Simulation summary

Crystal & Symmetry & Case & Functional & Remark & Result & measured \\
\hline
ordered AlAs$_{0.75}$Sb$_{0.25}$ & Cm & - & PET-OMat-S (machine-learned potential) & - & cell volume per atom 25.1 A^3/atom & - \\
andalusite (Al$_{2}$SiO$_{5}$) & - & - & DFT-r2SCAN & - & unit-cell edge length a 7.783 Å; unit-cell edge length b 7.892 Å; lattice constant c 5.558 Å & a = 7.798, b = 7.903 Å (andalusite, single crystal, 298 K, Pnnm setting, single-crystal X-ray diffraction, on the paper's own axes) \\
Li$_{2}$PdO$_{2}$(010) slab & Immm & 3.8 Å film & DFT-PBE & - & VBM depth below vacuum 3.77 eV & - \\
β-indium monoselenide & - & nanosheet, 2 layers & DFT (LDA) & - & calculated energy band gap 1.06 eV & bulk InSe (P63/mmc): band gap = 1.28 eV \\
MoGeSi(110) slab & I4mm & 11.5 Å film & DFT-PBEsol & - & vacuum work function 4.27 eV & - \\
MoRu$_{2}$Ir$_{2}$Al$_{4}$ & P3m1 & neutral vacant Al site (next to 1 Ir, 3 Mo and 6 Ru), 36-atom cell & MS2 & - & DOS within ~0.4 eV of E$_{F}$ 0.614 states/eV per atom & - \\
GeSi$_{11}$ & Cm & substitutional Mg impurity at the Si site (site 3 of 11), 1 in 33 & optB88-vdW & - & calculated largest spacing between adjacent energy levels near the Fermi level 0.296 eV; calculated occupied-unoccupied gap 0.000 eV & - \\
SnGeSSe(11-20) slab & R3m & 4.0 Å film & PBE0@PBE & - & VBM depth below vacuum 5.58 eV & - \\
Al2NP & P3m1 & (11-20) surface, 5.2 Å film & DFT-HSE06 & - & calculated smallest valence-to-conduction band gap at the same k-point 2.485 eV & - \\
RuNiSi2 & P21 & (001) surface, 9.1 Å film & MACE-MPA-0+D3(BJ) (machine-learned potential) & - & surface formation energy 2.41 J m⁻² & - \\
Hf$_{3}$Ge$_{2}$ & P4/mbm & neutral vacant Hf site (6-fold site), 30-atom cell, Hf-rich & PET-OMat-S (machine-learned potential) & - & defect formation energy 3.07 eV & - \\
ordered Ta$_{0.5}$Nb$_{0.5}$C(10-10) slab & R-3m & 4.6 Å film & DFT-PBE & - & DOS within ~0.2 eV of E$_{F}$ 0.481 states/eV per atom & - \\
ordered Mg$_{0.5}$Zn$_{0.5}$O & Pmn2$_{1}$ & neutral Zn on the Mg site, 32-atom cell & DFT-PBE & - & mean outward displacement of first-shell atoms from the defect site 0.016 Å; largest displacement magnitude among host-lattice atoms 0.030 Å & - \\
CaN2 & I4/mmm & P substituting for N, 1 in 16 & DFT-PBE & - & DOS within ~0.4 eV of E$_{F}$ 0.468 states/eV per atom & - \\
CrBr3 & R-3 & sheet, 2 layers & LAK & - & CBM depth below vacuum 4.77 eV & - \\
HfVSi & P4/nmm & Zr substituting for Hf, 25% Zr & DFT-PBEsol & - & DOS within ~0.4 eV of E$_{F}$ 0.503 states/eV per atom & - \\
Li3In & Fm-3m & (110) surface, 7.0 Å film & DFT-PBE & doubtful & DOS within ~0.2 eV of E$_{F}$ 0.435 states/eV per atom & - \\
Sn$_{2}$CGe & P-4m2 & substitutional Sb impurity at the Ge site, 1 in 8 & PBE+D3 & - & DOS within ~0.4 eV of E$_{F}$ 0.198 states/eV per atom & - \\
AgCu & C2/m & - & DFT-PBEsol & - & DOS within ~0.2 eV of E$_{F}$ 0.294 states/eV per atom; ⟨v$_{F}$⟩ 9.924 10⁵ m/s & - \\
rock-salt scandium mononitride(001) slab & Fm-3m & 9.0 Å film & DFT-PBE & - & VBM depth below vacuum 3.52 eV & - \\
In$_{2}$GaAl$_{2}$As$_{5}$ & Cm & neutral Ga on the Al site (site 2 of 2), 30-atom cell, from the pure elements & DFT-PBEsol & doubtful & defect formation energy 0.27 eV & - \\
NiAs-type nickel(II) telluride & P6$_{3}$/mmc & - & PET-OMat-S (machine-learned potential) & - & cell volume per atom 18.4 A^3/atom & volume = 18.45 Å³/atom (diffraction) \\
NiCu(001) slab & C2/m & 12.6 Å film & EAM (force field) & - & surface formation energy 2.70 J m⁻² & - \\
cesium tetrabromoaluminate (CsAlBr$_{4}$) & Pnma & (100) slab, 12.6 Å film & DFT-HSE06 & - & calculated energy band gap 5.58 eV & - \\
PdZnAl$_{4}$ & R-3m & neutral vacant Pd site, 24-atom cell & WC & - & DOS within ~0.4 eV of E$_{F}$ 0.332 states/eV per atom & - \\
YSc$_{2}$InN$_{4}$ & I-4m2 & - & PET-OMAD-S (machine-learned potential) & - & stiffness matrix element C44 124.6 GPa & - \\
ordered PbSi$_{1.5}$Ge$_{0.5}$ & P-6m2 & - & DFT-PBEsol & doubtful: it includes the strain energy of another functional's geometry & ΔE$_{f}$ 0.36 eV per atom & - \\
manganese monogermanide (MnGe) & P2$_{1}$3 & (001) slab, 9.5 Å film & DFT-r2SCAN & - & DOS within ~0.2 eV of E$_{F}$ 0.532 states/eV per atom; near-E$_{F}$ spin polarization -16.99 %; maximum local spin moment 3.560 μ_B & - \\
quartz (silicon dioxide) & P3$_{2}$21 & (0001) slab, 7.3 Å film & DFT-PBE & - & VBM depth below vacuum 8.48 eV & SiO2 (amorphous): ionisation energy = 9.4 eV \\
Ti$_{2}$PdZn & P4/mmm & - & DFT-PBE & - & calculated energy band gap 0.00 eV & - \\
In$_{2}$GaAs$_{3}$ & Cm & - & DFT (LDA) & - & cell volume per atom 25.8 A^3/atom & - \\
BaCu(10-10) slab & P6$_{3}$/mmc & 11.7 Å film & DFT-PBE & - & surface formation energy 0.56 J m⁻² & - \\